Simulation summary

1. rock-salt strontium sulphide (Fm-3m, cubic), uniaxial [111] strain of +1.2%: PBEsol volume 27 Å³/atom [experimental value: unstrained SrS (Fm-3m): volume = 27.14 Å³/atom (diffraction)]